Computed values

Within r²SCAN+U, ZnCo₁₅(CO₃)₁₆ (space group R3̄) is found to have a volume of 9 Å^3/atom.

UAlGe2 (space group P4/mmm) was studied in DFT-r2SCAN, where its volume equals 19 Å^3/atom.

Within DFT-r2SCAN, Ba₃As₂O₆ (space group R3̄m) is found to have a formation energy per atom of -2.4 eV atom⁻¹.

Within r²SCAN+U, Li₂GeVO₅ (space group P4/nmm) is found to have a K_0 of 104 GPa.

La₄Ge₂Sb (space group I4̄2d) was studied in DFT-r2SCAN, where its formation energy per atom equals -1.1 eV atom⁻¹.

Within the study of a defect (r²SCAN+rVV10, against HSE06's band edges), P_Te in CdZn₄Te₄Se (space group Imm2) is found to have a mid-gap defect formation energy in the most favourable chemical-potential limit of 0.14 eV and an E_form (lowest-energy defect site, midgap E_F, growth conditions favouring the defect) of 0.14 eV.

TmRh6Si4 (space group P-6m2) was studied in DFT-r2SCAN, where its K_0 equals 223 GPa.

Sr2GdMoO6 (space group P21/c) was studied in r²SCAN+U (remark: the magnetic order is undecided), where its maximum local magnetic moment equals 6.82 Bohr magnetons, its magnetization equals 0.49 T and its min(E_non-FM) − E_FM equals -1 meV per magnetic atom.

Sr16Ni15CoO48 (space group Cm) was studied in r²SCAN+U, where its G equals 51 GPa and its modulus of elasticity equals 129 GPa.

Th₂Al (space group I4/mcm) was studied in r²SCAN+rVV10, where its volume equals 28 Å^3/atom.

Co on Al's site in AgHg2AlS4 (space group I-42m) was studied in the study of a defect (r²SCAN, against HSE06's band edges), where its mid-gap defect formation energy in the most favourable chemical-potential limit equals 0.79 eV.

Within DFT-r2SCAN, YO (space group R-3m) is found to have a volume of 18 Å^3/atom.

ZrRuSb (space group F4̄3m) was studied in DFT-r2SCAN (remark: −0.36 eV on another face), where its hydrogen adsorption energy calculated with the r²SCAN functional equals -1.074 eV.

chalcopyrite MgGeAs₂ was studied in r²SCANh, where its calculated smallest direct gap equals 1.71 eV, its calculated band gap including spin-orbit coupling equals 1.66 eV, its volumetric mass density equals 4.18 g cm⁻³ and its energy above the lowest-energy combination of other phases equals 5 meV per atom.

Within the study of a defect (r²SCAN, against HSE06's band edges), Hg_Ga in ZnInGaO₄ (space group R3m) is found to have a mid-gap defect formation energy in the most favourable chemical-potential limit of 2.43 eV.

Mn24Ni5 (space group C2) was studied in DFT-r2SCAN, where its formation energy per atom equals 0.0 eV atom⁻¹.

Within r²SCAN+rVV10, NaCl-type YS (non-spin-polarized) is found to have a volume of 21 Å^3/atom. In the lab, YS (Fm-3m) shows a volume of 20.65 Å³/atom (diffraction).

Within DFT-r2SCAN, half-Heusler NbRuSb (space group F-43m) is found to have a formation energy per atom of -0.5 eV atom⁻¹.

The (100) surface of Zr3Mn2Ni4 (space group P-1) was studied in DFT-r2SCAN, where its E_surf equals 2.1 J m-2.

CsCl-type IrGa (space group Pm-3m) was studied in r²SCAN, from the Fermi surface, where its direction-averaged plasma frequency equals 4.84 eV.

Within r²SCAN+U+rVV10, Ni₅(TeO₃)₄Cl₂ (space group C2/c) is found to have a volumetric mass density of 5.28 g cm⁻³ and an energy above the lowest-energy combination of other phases of 11 meV per atom.

The (11-26) surface of Er2GaAl3 (space group R-3m) was studied in DFT-r2SCAN, where its E_surf equals 1.5 J m-2.

Within DFT-r2SCAN, TaNbC2 (space group P63/mmc) is found to have a net magnetization of 0.0 Bohr magnetons per atom.

1T-CrTe₂ (space group P3̄m1) was studied in r²SCAN+rVV10, where its interlayer sliding barrier equals 5.00 meV/Å² and its interlayer slip barrier (harder-to-shear interface if there are two) equals 5.00 meV/Å².

Within r²SCAN+U+rVV10, wolframite-type MnMoO₄ is found to have a G of 47 GPa and a modulus of elasticity of 126 GPa.

the Ta₄N₅ (100) surface (space group I4/m) was studied in r²SCAN+rVV10, where its vacuum work function equals 3.8 eV.

Within DFT-r2SCAN, Al₇W₁₂MoO₄₈ (space group P1) is found to have a volume of 16 Å^3/atom.

PrCu₂Si (space group Cmcm) was studied in DFT-r2SCAN, where its formation energy per atom equals -0.4 eV atom⁻¹.

Within DFT-HSE06, InAlSb₂ (space group P4̄m2) is found to have a calculated smallest direct gap of 1.27 eV.

Within DFT-r2SCAN, Tm₅MgIn₃ (space group P6₃/mcm) is found to have a formation energy per atom of -0.5 eV atom⁻¹.

LiMnO(PO4) (space group P-1) was studied in r²SCAN+U, where its calculated smallest direct gap equals 1.58 eV.

The (110) surface of LaC2IO6 (space group C2/c) was studied in r²SCAN+rVV10, where its E_surf equals 0.3 J m-2.